Compound & Method & Mean atomic volume [Å^3/atom] & expt. \\
\hline
B3 LiCl & r2SCAN+D4 & 20 & LiCl (Fm-3m): volume 17.00 Å³/atom (diffraction) \\